Simulation summary

HSEsol+SOC predicts that orthorhombic AlNb₂C₂ (space group Immm) has a mean atomic volume of 12.1 Å^3/atom.
PET-OMat-S (machine-learned potential) predicts that tetragonal Sm₂ZnAl (space group P4/mmm) has a mean atomic volume of 24.5 Å^3/atom.
LDA predicts that tetragonal RhPt (space group P4/mmm) has a mean atomic volume of 14.0 Å^3/atom.
PET-OMAD-S+D3(BJ) (machine-learned potential) predicts that rhombohedral MgCd₄SeTe₄ (space group R3m) has a mean atomic volume of 31.6 Å^3/atom.
HISS gives orthorhombic Al₂Sn₂Se₃S (space group Fmm2) a mean atomic volume of 25.7 Å^3/atom.
GAM gives PbCdSn2Se4 (space group P2/m) a mean atomic volume of 29.8 Å^3/atom.
PET-MAD-S 1.6+D3(BJ) (machine-learned potential) gives RbLiCdSe2 (space group I-4m2) a mean atomic volume of 26.2 Å^3/atom.
HSE06 predicts that monoclinic La₃Y₃InGa₂Ge₃ (space group C2) (ε_biax = +3% in the (001) plane) has a mean atomic volume of 27.4 Å^3/atom.
PBEsol gives La6Al3ZnCd2 (space group Cmmm) a mean atomic volume of 26.9 Å^3/atom.
optPBE-vdW predicts that tetragonal Sc₅TiIn₂N₂ (space group I4/mmm) has a mean atomic volume of 17.4 Å^3/atom.
MS2 gives SrRh2As2 (space group I4/mmm) (+1.2% uniaxial strain along [001]) a mean atomic volume of 19.7 Å^3/atom.
r²SCAN gives orthorhombic Ca₃MgO₄ (space group Cmmm) (uniaxial strain ε = +1.6% along [001]) a mean atomic volume of 12.8 Å^3/atom.
MACE-MPA-0 (machine-learned potential) predicts that cubic Ba₂ScRuO₆ (space group Fm3̄m) (remark: not the ground state) has a mean atomic volume of 13.9 Å^3/atom.
BLYP predicts that trigonal Sn₄Ge₇Si (space group P3m1) (ε_biax = -1% in the (0001) plane) has a mean atomic volume of 29.2 Å^3/atom.
rVV10 predicts that monoclinic ScBrI₂ (space group C2/m) (P = 3 GPa) has a mean atomic volume of 31.6 Å^3/atom.
PET-MAD-S 1.6 (machine-learned potential) gives monoclinic PbCdSTe (space group Cm) a mean atomic volume of 27.2 Å^3/atom.
r²SCAN predicts that hexagonal CsAgTe (space group P6₃/mmc) has a mean atomic volume of 37.8 Å^3/atom.
rSCAN predicts that cubic VRe (space group Pm3̄m) has a mean atomic volume of 13.8 Å^3/atom.
r²SCAN predicts that monoclinic Rb₂CsKAg₄Te₄ (space group C2/m) has a mean atomic volume of 34.9 Å^3/atom.
PBEsol predicts that rhombohedral Ag₂CaSnCl₆ (space group R3) has a mean atomic volume of 25.5 Å^3/atom.
PET-MAD-S 1.6 (machine-learned potential) gives MgP (space group P-62m) a mean atomic volume of 18.8 Å^3/atom.
LDA gives V2NP (space group P63/mmc) a mean atomic volume of 10.4 Å^3/atom.
BLYP+U predicts that trigonal Be₃HgS₃Se (space group P3m1) has a mean atomic volume of 18.7 Å^3/atom.
PBEsol gives trigonal MnBiSbO₆ (space group P312) (remark: doubtful) a mean atomic volume of 11.8 Å^3/atom.
PET-OMat-S+D3(BJ) (machine-learned potential) gives β-molybdenum disilicide (ε_biax = -2.4% in the (101̄0) plane) a mean atomic volume of 12.6 Å^3/atom. Experiment gives unstrained MoSi2 (I4/mmm) a volume of 13.42 Å³/atom (diffraction).
r²SCAN predicts that cubic LiHfRhPb (space group F4̄3m) has a mean atomic volume of 17.0 Å^3/atom.
EAM (force field) gives Zr2CoNi (space group P21/m) (+1% biaxial strain in the (001) plane) (remark: doubtful: it relaxed to a cell whose proportions differ from the given one's by over 8%) a mean atomic volume of 16.1 Å^3/atom.
HISS+SOC predicts that rhombohedral Mg₃ZnSe₄ (space group R3̄m) has a mean atomic volume of 19.9 Å^3/atom.
SevenNet-0 (machine-learned potential) predicts that tetragonal BaPt₂In₂ (space group I4/mmm) has a mean atomic volume of 25.0 Å^3/atom.
MEAM (force field) gives L12 FePt₃ (space group Pm3̄m) (ε_biax = -1.6% in the (001) plane) (remark: not the ground state) a mean atomic volume of 14.1 Å^3/atom. Experimentally, unstrained FePt3 (Pm-3m) has a volume of 14.42 Å³/atom (diffraction).
PET-OMat-S (machine-learned potential) gives AgSbSe (space group C2/m) a mean atomic volume of 26.7 Å^3/atom.
SevenNet-l3i5+D3(BJ) (machine-learned potential) gives rhombohedral Ba₂MgAlBO₆ (space group R3m) a mean atomic volume of 13.5 Å^3/atom.